Mn₅O₈ in C2/m, neutral H interstitial defect, 26-atom cell by HSE06 hybrid DFT (remark: doubtful: this method may have relaxed the cell to another structure than the given one) => calculated widest gap near the Fermi level 1.149 eV, calculated gap between filled and empty levels 1.149 eV, net spin moment of the cell 1 μB, largest spin moment on one atom 3.957 μB
LiMgVO4 in Cmcm, Pt substituting for Li, 1 in 4 by DFT (PBE) => calculated widest gap near the Fermi level 1.407 eV, calculated gap between filled and empty levels 0.218 eV; vs measured: undoped LiMgVO4 (Cmcm): band gap = 3.43 eV (powder, UV-Vis diffuse reflectance)
InGa3Se2S2 in P3m1, Br substituting for Se (site 1 of 2), 12.5% Br by r2SCAN0 => calculated widest gap near the Fermi level 1.110 eV, calculated gap between filled and empty levels 0.000 eV
ordered Cd₀.₅Zn₀.₅Te in P-4m2, neutral Cd monovacancy, 32-atom cell by DFT (PBE) (remark: doubtful: the moment doesn't fit the electron count, so bands are partly filled on this k-mesh) => calculated widest gap near the Fermi level 0.996 eV, calculated gap between filled and empty levels 0.000 eV
ordered Ga₀.₆Al₀.₄P₀.₆As₀.₄ in Cm, Mg-on-Al substitution (next to 2 As and 2 P), 16.7% Mg by r2SCAN+rVV10 => calculated widest gap near the Fermi level 1.636 eV, calculated gap between filled and empty levels 0.000 eV
α-PbO2-type SnO₂, In-on-Sn substitution, 1 in 8 by HSE06 hybrid DFT => calculated widest gap near the Fermi level 2.077 eV, calculated gap between filled and empty levels 0.000 eV, net spin moment of the cell 1 μB, largest spin moment on one atom 0.223 μB; vs measured: SnO2 (Pbcn): band gap = 3.74 eV (film, optical transmission)
ordered ZnS₀.₅Se₀.₅ in P3m1 by r2SCAN0 => calculated widest gap near the Fermi level 3.450 eV, calculated gap between filled and empty levels 3.450 eV
Ba₃Ti₂SnO₉ in Cmm2, N-on-O substitution (next to 2 Sn), 5.56% N by DFT (PBEsol) => calculated widest gap near the Fermi level 1.877 eV, calculated gap between filled and empty levels 0.118 eV